Computed values

Crystal & Symmetry & System & experiment & Method & Result \\
\hline
trigonal ordered Ga$_{1.5}$Al$_{0.5}$NAs & P3m1 & external pressure of 7.5 GPa & - & PET-MAD-S 1.6 (machine-learned potential) & volume per atom 15.5 Å³/atom \\
4H-SiC & P6$_{3}$mc & -0.5% biaxial strain parallel to (10$\bar{1}$0) & unstrained SiC (R3m): volume = 10.33 Å³/atom (diffraction) & DFT (PBEsol) & volume per atom 10.3 Å³/atom \\
rutile SnO$_{2}$ & - & +0.75% [100]/[001] shear strain & - & DFT (PBE) & average nearest-neighbor distance ⟨d$_{NN}$⟩ 2.087 Å; minimum first-shell coordination distance d$_{min}$ of Sn 2.087 Å; maximum first-shell Sn–neighbour separation r$_{max}$ 2.094 Å \\
Ga5AlP6 & C222 & -1.2% biaxial strain in the (001) plane & - & GLLB-SC & electron effective mass m* 0.35 mₑ \\
Te2 Zr1 & - & two-dimensional (2D) nanosheet & - & DFT (PBEsol) & workfunction 4.92 eV \\
Pd2HgAg & C2/m & +2% biaxial strain in the (010) plane, other dimensions held & - & DFT (PBE) & average nearest-neighbor distance ⟨d$_{NN}$⟩ 2.893 Å; minimum first-shell coordination distance d$_{min}$ of Ag 2.901 Å; maximum first-shell Ag–neighbour separation r$_{max}$ 2.986 Å \\
Pt1 S1 Se5 Sn2 & - & two-dimensional (2D) nanosheet, biaxial strain ε$_{∥}$ = +4.5% & - & DFT (PBEsol) & calculated electronic band gap 1.15 eV \\
monoclinic Al3 Ga1 In2 N6 & Cm & - & - & PBE0@PBE & calculated minimum direct band gap 3.304 eV \\
cubic Co1 Pd1 & Pm$\bar{3}$m & - & Co1 Pd1 (alloy, Fm-3m): saturation moment per atom = 1.165 μB (magnetic induction) & DFT (PBEsol) & total magnetic moment per atom 1.13 μ_B/atom \\
tetragonal ordered PbZr$_{0.5}$Ti$_{0.5}$O$_{3}$ & P4/mmm & initial symmetry P4/mmm & - & rSCAN & hole effective mass m$_{h}$* harmonically averaged over directions 0.471 mₑ \\
trigonal C6 Si5 Sn1 & P3m1 & - & - & DFT (PBEsol) & a-axis length 3.162 Å; unit-cell edge length c 15.60 Å; density 4.071 g/cm3; average nearest-neighbor distance ⟨d$_{NN}$⟩ 1.901 Å; minimum first-shell coordination distance d$_{min}$ of Sn 2.047 Å; maximum first-shell Sn–neighbour separation r$_{max}$ 2.187 Å \\
BaNi2GeAs & C2/m & -2% uniaxial strain along [010] & - & DFT (PBEsol) & a-axis length 12.34 Å; cell length b 4.065 Å; unit-cell edge length c 8.284 Å; density 6.866 g/cm3; average nearest-neighbor distance ⟨d$_{NN}$⟩ 2.531 Å; minimum first-shell coordination distance d$_{min}$ of Ba 3.362 Å \\